We ran r2SCAN+rVV10 on LiInSi2Se6 (I-42d) and found that its D_calc is 4.29 g/cc, its energy above the convex hull of competing phases is 32 meV atom⁻¹ and its cohesion energy is 3.70 eV atom⁻¹. When LiNbIrSn (F-43m) is calculated with r²SCAN, the formation energy is -0.4 eV atom⁻¹. We ran r²SCAN on NaZnGa (Cmcm) and found that its D_calc is 4.72 g/cc, its cohesion energy is 1.91 eV atom⁻¹ and its D(E_F) is 0.25 per eV per atom. When KCuAu2S2 (C2/m) is calculated with r²SCAN, the theoretical electronic band gap is 1.4 eV. When TlAlCrF7 (Cmcm) is calculated with r2SCAN+rVV10, the energy of the lowest non-ferromagnetic order relative to the ferromagnetic state is -27 meV per magnetic atom. We ran r²SCAN on KBaYF6 (F-43m) and found that its occupied Ba p-band center is -7.90 eV. When K2PdBr2F2 (Pmm2) is calculated with r²SCAN, the high-frequency dielectric constant ε_∞ (r2SCAN) is 2.92. When TlLuSe2 (R-3m) (compare: mixture) is calculated with PBEsol, the volume calculated with the PBEsol functional is 26.77 Å^3/atom and the E_f (PBEsol) is -1.306 eV atom⁻¹. When Hf5GaSb3 (P63/mcm) is calculated with PBE, the average volume per atom is 21 Å^3/atom. When Bi2ThO4Cl2 (I4/mmm) is calculated with r²SCAN, the formation energy is -2.3 eV atom⁻¹. We ran r2SCANh on Sr2NbO3N (P21) and found that its average volume per atom is 15 Å^3/atom. We ran r²SCAN on BaMgTaN3 (Imm2) and found that its average volume per atom is 14 Å^3/atom. We ran r²SCAN on TlRhF4 (C2/c) and found that its net magnetization is 0.0 Bohr magnetons per atom. We ran r2SCANh on LaBiO2Cl2 (P21/m) and found that its formation energy is -2.5 eV atom⁻¹. When Cs2O (R-3m) is measured, the cohesive energy is 2.47 eV per atom (atomization enthalpy at 298 K, from measured heats, thermochemical cycle). When Cs2O (hexagonal, R-3m) is measured, the density is 4.65 g/cm³ (298 K). We ran r2SCAN+rVV10 on Cs2O (P42/mnm) and found that its D_calc is 4.63 g/cc and its cohesion energy is 2.57 eV atom⁻¹. We ran optB86b-vdW on Li2PbI4 (P3m1) and found that its formation energy is -0.9 eV atom⁻¹. When KMg2InS4 (I-42m) is calculated with r²SCAN, the net magnetization is 0.0 Bohr magnetons per atom. When SbNH3Cl7 (P1) is calculated with r2SCAN+D4, the D_calc is 2.60 g/cc and the energy above the convex hull of competing phases is 74 meV atom⁻¹. We ran PBEsol, harmonic on NaTlS2 (I4/mcm) (element: Na) and found that its minimum PBEsol ω_opt at Γ (< 0 if imaginary) is 29 cm⁻¹, its PBEsol maximum zone-center phonon frequency without the nonanalytic term is 309 cm⁻¹, its min ω_ph(q) over cell-doubling q (PBEsol, < 0 if imaginary) is 25 cm⁻¹, its PBEsol frequency of the most unstable phonon mode (negative, or 0 if no mode is unstable) is 0 cm⁻¹, its maximum phonon frequency (PBEsol) is 309 cm⁻¹ and its mean vibrational frequency calculated with the PBEsol functional is 142 cm⁻¹. We ran r²SCAN on SrCuPt2O6 (Cmmm) and found that its net magnetization is 0.0 Bohr magnetons per atom. When SrCaFe2O6 (Cm) is calculated with r²SCAN, the D_calc is 5.10 g/cc, the energy above the convex hull of competing phases is 16 meV atom⁻¹, the cohesion energy is 5.29 eV atom⁻¹ and the D(E_F) is 0.09 per eV per atom. When KTiCl3 (Pnma) is calculated with r2SCAN+rVV10, the formation energy is -2.1 eV atom⁻¹. When HfTi2N3Br3 (Pmmn) is calculated with r2SCAN+D3, the D_calc is 5.35 g/cc and the energy above the convex hull of competing phases is 29 meV atom⁻¹. We ran r2SCAN+rVV10 on K2SeAt6 (P4/mnc) and found that its average volume per atom is 41 Å^3/atom. We ran r²SCAN on KCa2Tl (Fm-3m) and found that its net magnetization is 0.0 Bohr magnetons per atom. We ran HSE06 on SrBeP4O12 (C2) and found that its average volume per atom is 16 Å^3/atom. When PbCdInF7 (Cm) is calculated with HSE06, the theoretical minimum direct band gap is 6.19 eV, the D_calc is 5.84 g/cc and the energy above the convex hull of competing phases is 40 meV atom⁻¹. Experiment gives KFeO2 (Pbca) a volume of 15.55 Å³/atom (diffraction). When KFeO2 (Pna21) is calculated with PBE, the average volume per atom is 16 Å^3/atom. We ran r2SCAN linear response on TiVF6 (R-3) (transition: Curie) and found that its Weiss temperature from linear-response exchange parameters is -131 K, its magnon bandwidth from linear-response theory is 816 meV and its D_sw (linear response) is 134 meV Å². We ran r2SCAN+U on NiRhCl6 (P312) and found that its formation energy is -0.8 eV atom⁻¹. When La3Mn4O12 (I4/mmm) is calculated with r²SCAN, the highest magnetic moment on any atom is 2.64 μB, the saturation magnetic polarisation J_s is 0.00 T, the absolute value of the spin polarization at E_F is 0.0 % and the energy of the lowest non-ferromagnetic order relative to the ferromagnetic state is -13 meV per magnetic atom. We ran HSE06 on Sr2YRuO6 (P21/c) and found that its formation energy is -2.5 eV atom⁻¹.